Simulation summary

orthorhombic FI3Na2V (space group No. 71) | PBEsol | net magnetic moment μ 0.43 μB/atom
Fe3NiCo2 (space group Cmmm) | HSE06 (remark: doubtful: the cell isn't fully relaxed) | net magnetic moment μ 2.41 μB/atom
Mn2CoGa (space group F-43m) | WC (remark: doubtful: the run may have ended in a false, metastable or unconverged electronic or spin state) | net magnetic moment μ 1.80 μB/atom; vs experiment: saturation moment per atom = 0.5125 μB (polycrystal, 5 K, SQUID VSM magnetisation)
cubic CoCrFePb (space group No. 216), using the CrFeCoGe cell parameters | r2SCAN | net magnetic moment μ 0.79 μB/atom
HfFe5 (space group F-43m), at 7.5 GPa | LDA | net magnetic moment μ 1.36 μB/atom
V3Au5 (space group Amm2) | BLYP (remark: doubtful) | net magnetic moment μ 0.27 μB/atom
tetragonal LaMg6Ti (space group No. 123) | HISS (remark: not the ground state) | net magnetic moment μ 0.18 μB/atom
FeZn (space group Pm-3m) | HSE06 | net magnetic moment μ 1.53 μB/atom
cubic C4CrNb3 (space group No. 221), +2% biaxial strain parallel to (001) | r2SCAN | net magnetic moment μ 0.30 μB/atom
cubic BiErPd (space group No. 216) | HSE03 | net magnetic moment μ 1.00 μB/atom
Mn3Co4Zn (space group R-3m) | HSE06 | net magnetic moment μ 2.38 μB/atom
monoclinic Co2NiRu2 (space group No. 10) | rVV10 | net magnetic moment μ 0.70 μB/atom